First-principles data

[GW (G0W0@PBE)] MgO in Fm-3m: calculated lowest direct band-gap energy E_dir = 7.158 eV [experiment: band gap = 7.8 eV (rock-salt, approximate)]
[GW (G0W0@PBE)] orthorhombic O4 Si1 Sn1 in Cmmm, +4.5% shear deformation between [001] and [010]: calculated lowest direct band-gap energy E_dir = 4.286 eV
[GLLB-SC] trigonal As2 Ge2 Te5 in P-3m1: calculated lowest direct band-gap energy E_dir = 0.630 eV
[DFT-HSE06] cubic magnesium germanide, at 3 GPa: calculated lowest direct band-gap energy E_dir = 2.139 eV [experiment: Mg2Ge (Fm-3m) at ambient pressure: smallest direct gap = 1.64 eV]
[DFT-HSE06] cubic copper(I) selenide in Pn-3m, at 3 GPa: calculated lowest direct band-gap energy E_dir = 2.834 eV [experiment: Cu2Se (α, Fm-3m) at ambient pressure: band gap = 1.25 eV]
[r2SCAN+D3(BJ)-ATM] rhombohedral Mg6 O7 Zn1 in R-3m: calculated lowest direct band-gap energy E_dir = 4.049 eV
[GW (G0W0@PBE)] monoclinic Cd1 Ge2 O7 Sn1 in C2: calculated lowest direct band-gap energy E_dir = 3.871 eV
[DFT-PBE] rhombohedral Au1 In1 K6 S4 in R-3: calculated lowest direct band-gap energy E_dir = 0.871 eV
[HSE06@PBE] Au2S3 in Fdd2 (remark: doubtful: the step to a band edge, which was taken from another method's bands, may not hold here): calculated lowest direct band-gap energy E_dir = 0.851 eV
[HSE06@PBE] trigonal Ge2 In1 Te5 Y1 in P3m1, (0001) plane strained biaxially by -1%: calculated lowest direct band-gap energy E_dir = 1.141 eV
[DFT-PBE] InTe, sheet: calculated lowest direct band-gap energy E_dir = 1.376 eV
[PBE0] orthorhombic N2 O3 Ti3 in Cmcm: calculated lowest direct band-gap energy E_dir = 3.610 eV
[HSE06@PBE] orthorhombic Hg1 Se6 Te2 Zn7 in Amm2: calculated lowest direct band-gap energy E_dir = 1.622 eV
[HSEsol] h-boron nitride in P63/mmc: calculated lowest direct band-gap energy E_dir = 4.805 eV [experiment: BN (hexagonal layered, P63/mmc): smallest direct gap = 6.36 eV (film, 300 K, photocurrent excitation spectroscopy)]
[HSE06@PBE] hexagonal Mo3 Se8 W1 in P-6m2, +0.5% axial strain in the [1-100] direction: calculated lowest direct band-gap energy E_dir = 1.965 eV
[PBE+D4] GaS, sheet, +3% uniaxial strain in its plane, at right angles to a shortest lattice vector: calculated lowest direct band-gap energy E_dir = 2.437 eV
[r2SCAN0] triclinic Hf1 O8 Si2 Zr1 in P1: calculated lowest direct band-gap energy E_dir = 7.359 eV
[HSE06@PBE] hexagonal Li1 Na3 S4 in P-6m2, [0001] axis strained by -3%, remaining dimensions unchanged: calculated lowest direct band-gap energy E_dir = 2.357 eV
[HSE06@PBE] Ca2Ge in Fm-3m: calculated lowest direct band-gap energy E_dir = 1.141 eV
[GW (G0W0@PBEsol)] rhombohedral Na2 Nb1 O6 Ta1 in R-3, -3% axial strain in the [0001] direction: calculated lowest direct band-gap energy E_dir = 3.538 eV
[GW (G0W0@LDA)] ZrPtSi in F-43m, -1% biaxial strain in the (001) plane: calculated lowest direct band-gap energy E_dir = 2.468 eV
[PBE0@PBE] HfSi5N8 in Pm, on the lattice of GeSi5N8: calculated lowest direct band-gap energy E_dir = 5.372 eV
[DFT-PBE] orthorhombic HZO in Cmmm, (001) plane strained biaxially by +0.5%: calculated lowest direct band-gap energy E_dir = 3.550 eV
[DFT-HSE06] In2 S1 Se1, ultrathin sheet: calculated lowest direct band-gap energy E_dir = 2.807 eV
[DFT (LDA)] trigonal Li2 N2 Sn1 in P-3m1: calculated lowest direct band-gap energy E_dir = 2.012 eV
[HSE06@PBE] zirconium molybdate, ultrathin sheet, biaxial strain ε∥ = +1%: calculated lowest direct band-gap energy E_dir = 5.151 eV
[DFT-PBE] rhombohedral Ge1 Si9 in R3m: calculated lowest direct band-gap energy E_dir = 1.330 eV
[WC] rhombohedral Al1 Ga1 O3 in R3m, (11-20) plane strained biaxially by +1.6%: calculated lowest direct band-gap energy E_dir = 2.832 eV [experiment: Al1 Ga1 O3 (alloy, R-3c): band gap = 6.45 eV (film, XPS energy-loss onset)]
[HSE06@PBE] tetragonal Mo1 O6 W1 in P4mm, -3.6% axial strain in the [110] direction (remark: doubtful: the cells may differ in a second way, such as a distortion that only some of them made, so their differences needn't come from the stated change): calculated lowest direct band-gap energy E_dir = 1.231 eV
[DFT (LDA)] rhombohedral Ba1 Cl2 F2 Hg1 in R-3m: calculated lowest direct band-gap energy E_dir = 2.310 eV
[DFT-r2SCAN] cotunnite-type SrH2 in Pnma: calculated lowest direct band-gap energy E_dir = 4.341 eV
[DFT-PBE] cubic Al6 Cd4 O12 S1 in I-43m: calculated lowest direct band-gap energy E_dir = 2.752 eV